According to PBE+D3, BaAg2S2 (space group No. 164) has an average volume per atom of 23.9 A^3/atom. Experimentally, BaAg2S2 (P-3m1) has a volume of 23.97 Å³/atom (diffraction).
At the GGA-PBE level, a neutral Al vacancy in Ga3AlP4 (space group P-4m2) (32-atom cell) shows a mean radial shift ⟨Δr⟩ of the defect's first neighbours (negative if inward) of 0.008 Å and a largest host-atom relaxation distance of 0.060 Å.
At the GGA-PBEsol level, a titanium dopant on a scandium site in scandium oxysulfide (space group No. 194) (1 in 12) shows an a-axis length of 3.501 Å, a lattice constant c of 12.41 Å, an average bond length at the dopant site (4 nearest neighbors) of 2.046 Å and an atomic volume change ΔΩ/Ω0 of -0.843 %.
At the PET-OMAD-S (machine-learned potential) level, ordered Ba0.25Sr0.75S (space group No. 221) shows a compression modulus of 49 GPa.
At the optB88-vdW level, a 2D sheet of platinum disulfide (space group No. 164) (3 layers) shows a hole effective mass (harmonic mean over directions) of 1.048 m0.
At the LDA level, cubic lithium iodide (remark: doubtful: it includes the strain energy of another functional's geometry) shows an E_form of -1.51 eV/atom. As measured, it has a formation enthalpy of -270.41 kJ/mol (298.15 K).
At the LDA+U level, a 2D sheet of pyrochroite H2MnO2 (space group No. 164) (1 layer) (remark: not the ground state) shows a max. atomic spin moment ms of 4.640 μ_B.
At the LDA level, W3Ge2Si4 (space group C2/m) shows a minimum distance between any two atoms of 2.556 Å.
At the GGA-PBEsol level, Hf3Zr5C2N6 (space group No. 6) shows an E_form of -1.74 eV/atom.
According to GGA-PBE, Hf2CS (space group No. 166) (remark: doubtful) has a DOS within ~0.4 eV of EF of 0.286 states/eV per atom.
At the optB88-vdW level, orthorhombic Ag3Sn (001) (10.5 Å film) shows a work function of 4.36 eV.
According to GGA-PBEsol, TiNbO4 (100) (space group No. 65) (9.9 Å film) has a DOS within ~0.2 eV of EF of 0.427 states/eV per atom.
At the MACE-MPA-0 (machine-learned potential) level, AuAg3 (001) (space group No. 12) (4.9 Å film) shows a surface energy per unit area of 0.77 J m-2.
At the PBE+D3(BJ) level, a vanadium dopant on a hafnium site in hafnium ditelluride (space group No. 164) (1 in 9) (remark: doubtful) shows a DOS within ~0.4 eV of EF of 0.346 states/eV per atom, a net spin magnetic moment per cell of 1.702 μ_B and a max. atomic spin moment ms of 1.632 μ_B.
At the GGA-PBE level, an oxygen dopant on a nitrogen site (next to 1 Hf and 5 Zr) in ordered Hf0.5Zr0.5N (space group No. 129) (1 in 16) shows a DOS within ~0.4 eV of EF of 0.305 states/eV per atom.
According to PET-OMAD-S+D3(BJ) (machine-learned potential), Sb4SeS2Te3 (space group No. 1) has an average volume per atom of 26.4 A^3/atom.
According to HSE, Cd3Mg2ZnS4Se2 (space group P3m1) has a theoretical Eg of 2.51 eV.
According to r²SCAN, AgTaS3 (110) (space group No. 63) (13.0 Å film) has an ionization potential (IP) of 5.53 eV.
According to GGA-PBE, Sn3Ge3Se3Te2S (space group Amm2) (remark: doubtful: it includes the strain energy of another functional's geometry) has an E_form of -0.25 eV/atom.
At the r²SCAN level, MoW3Pt6Au6 (space group No. 107) shows a DOS within ~0.4 eV of EF of 1.378 states/eV per atom.
At the r2SCAN+rVV10 level, SnSi5 (space group No. 44) (remark: doubtful: it includes the strain energy of another functional's geometry) shows an E_form of 0.08 eV/atom.
According to GGA-PBE, a zirconium dopant on a hafnium site (site 2 of 2) in Hf3Ti3O (space group No. 8) (16.7% Zr) has a DOS within ~0.4 eV of EF of 0.883 states/eV per atom.
At the r²SCAN level, In2AlGaS6 (space group No. 1) shows a theoretical Eg of 1.99 eV.
According to PBE0, zinc-blende GaP (space group F-43m) has a theoretical Eg of 2.89 eV. As measured, GaP (F-43m) has a band gap of 2.26 eV (300 K).
At the SevenNet-l3i5 (machine-learned potential) level, a neutral aluminum vacancy defect in AlGaO3 (space group No. 161) (40-atom cell, from the pure elements) shows a formation energy E_f of 11.65 eV.
According to PET-MAD-S 1.6 (machine-learned potential), AuCuAl2 (space group P21/m) has a minimum optical phonon frequency ω_min at the Γ point (imaginary modes negative) of 60.47 cm^-1.
According to GGA-PBEsol, RhCo (11-20) (space group No. 166) (7.8 Å film) has a ⟨dNN⟩ of 2.458 Å, a slab thickness d between the centres of the outermost atoms of 6.441 Å and a minimum distance between any two atoms of 2.380 Å.
At the LDA level, Th3Sc (space group No. 221) shows an average volume per atom of 28.3 A^3/atom.
According to rSCAN, a neutral La vacancy in LaB6 (space group Pm-3m) (28-atom cell, B-rich) (remark: doubtful: it includes the strain energy of another functional's geometry) has a formation energy E_f of -0.04 eV.
At the r²SCAN level, RuNiSi2 (110) (space group No. 123) (4.1 Å film) shows a DOS within ~0.2 eV of EF of 0.408 states/eV per atom.
At the GGA-PBE level, Pb4SnSe5 (11-20) (space group No. 166) (8.6 Å film) shows a conduction band minimum below the vacuum level of 3.73 eV.
At the LDA level, Cu4Al (space group No. 166) shows a theoretical Eg of 0.00 eV.